[PBE+D3(BJ)] Sn5ZnO6 [Pm]: theoretical E_g = 0.6 eV
[DFT (LDA)] palladium diselenide [#205], (110) surface plane, slab thickness = 6.6 Å: theoretical E_g = 0.0 eV; vs experiment: bulk PdSe2 (Pbca): band gap 0.4 eV (thermal gap)
[HSE06@PBE] caesium peroxide [#71], (010) surface plane, slab thickness = 9.5 Å: theoretical E_g = 2.6 eV
[DFT-PBEsol] Ti3MoSi2C6 [C2], (100) surface, 14.5 Å film: theoretical E_g = 0.0 eV
[HSE06@PBE] In2AlGa2As5 [P1]: theoretical E_g = 1.1 eV
[hybrid DFT (HSE06)] antiperovskite Ca3SnO: theoretical E_g = 0.3 eV
[HSE06@PBE] calcium sulphate [#216], (110) surface plane, slab thickness = 6.0 Å: theoretical E_g = 6.9 eV
[HSE06@PBE] lanthanum yttriate [#156], (11-20) surface plane, slab thickness = 3.8 Å: theoretical E_g = 4.3 eV
[DFT (r2SCAN)] Co8IrAg2Cu [#6]: theoretical E_g = 0.0 eV
[GW (G0W0@PBE)] KNaAl2Te4 [#97]: theoretical E_g = 2.4 eV
[PBE+D3(BJ)] stannous oxide [#31], ultrathin sheet, 3 ML: theoretical E_g = 1.7 eV; vs experiment: SnO (P4/nmm): optical gap 4.2 eV (nanostructure, 1 layer, electron energy-loss onset)
[LDA (VWN)] LiNbO3-type magnesium metatitanate [#161]: theoretical E_g = 3.4 eV; vs experiment: MgTiO3 (geikielite, R-3): band gap 3.7 eV
[HSE06@PBE] ilmenite LN, (0001) surface plane, slab thickness = 18.9 Å: theoretical E_g = 5.9 eV; vs experiment: bulk LiNbO3 (R3c): optical gap 3.8 eV (single crystal, approximate, absorption edge at 330 nm)
[HSE06+D4] Mg3Zn2O5 [C2/m], (100) surface, 4.3 Å film: theoretical E_g = 0.6 eV
[DFT-PBEsol] ordered AlAs0.2Sb0.8 [#160], (11-20) surface plane, slab thickness = 4.3 Å: theoretical E_g = 1.4 eV
[PBE+D3(BJ)] ordered Ga0.5Al0.5N [#123], (110) surface plane, slab thickness = 8.3 Å: theoretical E_g = 1.0 eV
[DFT-PBE] Ni3In2Bi2 [#12], (001) surface plane, slab thickness = 5.2 Å: theoretical E_g = 0.0 eV
[HSE06@PBE] YAlF6 [#123]: theoretical E_g = 8.7 eV
[revPBE] TaNbAsP [#44], (100) surface plane, slab thickness = 10.1 Å: theoretical E_g = 0.0 eV
[DFT (r2SCAN)] ScInGaAlO6 [#146]: theoretical E_g = 3.8 eV
[DFT (r2SCAN)] lead sulphide, ultrathin sheet: theoretical E_g = 2.1 eV
[DFT (r2SCAN)] Cd2PCl [#160]: theoretical E_g = 0.0 eV
[DFT (r2SCAN)] ThRu2B2 [Fddd], (001) surface, 10.0 Å film: theoretical E_g = 0.0 eV
[rSCAN] SiS2 [P42/nmc]: theoretical E_g = 1.9 eV